Simulation summary

Calculations on B2CSe [I-42d] with DFT (r2SCAN) (remark: doubtful) yield a static relative permittivity of 9.9.
With r2SCAN+D3(BJ), we obtain for Al3As4In2P [I-4m2] (at a pressure of 8 GPa) a static relative permittivity of 10.7.
Calculations on K2GeCl6 [I4/m] (+3% shear strain between [100] and [001]) with DFT (PBEsol) yield a static relative permittivity of 7.6.
Calculations on BiGaSSe3 [P1] with DFT (PBEsol) (remark: doubtful) yield a static relative permittivity of 13.5.
Calculations on 10H-zinc sulphide with r2SCAN+D3(BJ)-ATM yield a static relative permittivity of 8.4. Measurements on ZnS (F-43m) find a static permittivity of 8.37 (300 K).
Calculations on BZO [I4/mcm] with DFT (PBEsol) yield a static relative permittivity of 55.7. When BaZrO3 (Pm-3m) is measured, the static permittivity is 40 (ceramic, at 7 GHz).
With DFT (PBEsol), we obtain for AlVO4 [F-43m] a static relative permittivity of 4.4.
Calculations on CaLuLiS3 [C2/m] with DFT (PBEsol) yield a static relative permittivity of 16.1.
With DFT (PBEsol), we obtain for K2S4SnTh [P2/m] a static relative permittivity of 22.0.
Calculations on BiK2S3SeY [Pm] (at the lattice parameters of YTl2BiSeS3) with DFT (PBEsol) yield a static relative permittivity of 18.6.
Calculations on CLaO [C2/m] with DFT (r2SCAN) yield a static relative permittivity of 14.2.
Calculations on 2H-cuprous aluminate ((11-20)-plane biaxial strain: -2.4%) with DFT (PBEsol) yield a static relative permittivity of 9.5. Measurements on unstrained CuAlO2 (R-3m) find a static permittivity of 5.5 (single crystal, along c, polarized infrared reflectance).
Calculations on GeHf2O8Pb [Cmm2] with DFT (PBEsol) (remark: doubtful) yield a static relative permittivity of 26.4.
Calculations on HfMgO5Si [Cc] with DFT (r2SCAN) yield a static relative permittivity of 10.9.
With DFT (PBEsol), we obtain for InLuO6Zn3 [R3m] (remark: doubtful) a static relative permittivity of 16.4.
With DFT (PBEsol), we obtain for CGaLi [F-43m] a static relative permittivity of 14.8.
With DFT (r2SCAN), we obtain for Na2Li2CaP2 [R-3m] (-2.4% uniaxial strain along [1-100]) a static relative permittivity of 13.7.
Calculations on AsBa2LuO6 [Fm-3m] with BLYP yield a static relative permittivity of 25.7.
Calculations on CdZnSe2 [P-4m2] (-2% biaxial strain in the (001) plane) with DFT (PBEsol) (remark: doubtful) yield a static relative permittivity of 11.8.
Calculations on K2Se4TlV [I-42m] with DFT (PBEsol) (remark: doubtful) yield a static relative permittivity of 14.5.
With DFT (PBEsol), we obtain for zinc telluride [Pnma] (remark: doubtful: the cell may not be fully relaxed) a static relative permittivity of 9.9. Experimentally, ZnTe (cubic, F-43m) has a static permittivity of 9.7 (298 K).
With DFT (PBEsol), we obtain for NbO6PbTa [Cm] a static relative permittivity of 26.5.
With DFT (PBEsol), we obtain for As2K3Na6P [Immm] (remark: doubtful) a static relative permittivity of 18.8.
With DFT (r2SCAN), we obtain for silicon dioxide [C2] (uniaxial strain ε = +0.75% along [100]) a static relative permittivity of 3.3. When unstrained SiO2 (amorphous, fused quartz) is measured, the static permittivity is 3.9 (at 1 MHz).